First-principles data

## Na₃TaSSe₃ [R3m, no. 160]
LDA results
remark: doubtful
hole effective mass (harmonic mean over directions): 3.696 m_e

## WPtS₂Se₂ [C2/m, no. 12]
vdW-DF3-opt2 results
volume: 20.3 Å^3/atom

## NaLuO₂ [I4₁/amd, no. 141]
r2SCANh results
calculated Eg^dir: 5.548 eV

## Sc₃NiCu₂ [Cmmm, no. 65], -1.5% (001) biaxial strain
PBEsol results
remark: without LO-TO splitting
highest-frequency Γ mode without LO–TO splitting: 249 cm^-1

## Au₂SnSb [R3̄m, no. 166]
optB88-vdW results
elastic Debye temperature θD: 138.6 K

## YNi2B2C [I4/mmm], +2.4% biaxial strain in the (100) plane, other dimensions held
PBEsol results
bulk resistivity at room temperature: 36.2 μΩ cm
measured: unstrained YNi2B2C (I4/mmm): resistivity = 36 μΩ cm (single crystal, 300 K)

## K₂SrIn [P4/mmm, no. 123]
r2SCAN results
volume: 51.0 Å^3/atom

## In₄GaP₄Bi [Imm2, no. 44]
PET-MAD-S 1.6 (machine-learned potential) results
volume: 26.7 Å^3/atom

## Ba₄Ra₂As₃I₃ [P1̄, no. 2]
r2SCAN results
volume: 43.6 Å^3/atom

## Ga5P3As2 [Cm]
AK13 results
hole effective mass (harmonic mean over directions): 0.273 m_e

## cubic zinc telluride, uniaxially strained by -2.4% along [110]
HSE06 results
calculated band gap Eg: 2.16 eV
measured: unstrained ZnTe (sphalerite, F-43m): band gap = 2.25 eV (at Γ)

## ordered InP₀.₅Sb₀.₅ [I4̄2d, no. 122]
SCAN results
calculated band gap Eg: 0.18 eV

## CaBi₂O₆ [P3̄1m, no. 162], +0.5% (0001) biaxial strain
MACE-MPA-0 (machine-learned potential) results
volume: 15.5 Å^3/atom

## HfTiNS [R3m, no. 160]
PBEsol results
calculated band gap Eg: 0.00 eV

## Ga₅As₃Se₃ [Pmm2, no. 25]
r2SCAN results
electron effective mass: 0.11 m_e

## Ba3FeBi2O9 [P-3m1], +2.25% shear strain between [11-20] and [1-100]
PET-OMat-S (machine-learned potential) results
elastic strain energy: 1.564 meV per atom
tangential stress: 1.433 GPa

## tetragonal silver indium disulfide
GW (G0W0 from r2SCAN) results
calculated band gap Eg: 1.38 eV
measured: band gap = 1.87 eV (tetragonal chalcopyrite)

## ordered Ba₀.₂Ca₀.₈Te [C2/m, no. 12]
PBEsol results
bulk modulus: 38 GPa

## In₂SSe₂ [Imm2, no. 44]
PBEsol results
remark: doubtful
static relative permittivity: 13.0

## ordered Sn₀.₃Ge₀.₁Si₀.₆ [R3m, no. 160], +2.25% shear deformation between [0001] and [112̄0]
HSEsol results
calculated band gap Eg: 0.32 eV

## Sr₂LaTaO₆ [R3̄, no. 148]
GAM results
volume: 15.7 Å^3/atom

## TiMoS3Te [P3m1]
revTPSS results
net spin moment: 0.01 Bohr magnetons per atom

## CuAgSn [P4/nmm, no. 129]
r2SCAN results
ρ × λ parallel to the c axis: 11.75 10⁻¹⁶ Ω m²

## BaMgAu₂Zn [I4̄m2, no. 119]
HSE06 results
average DOS within approximately ±0.2 eV of the Fermi level: 0.382 states/eV per atom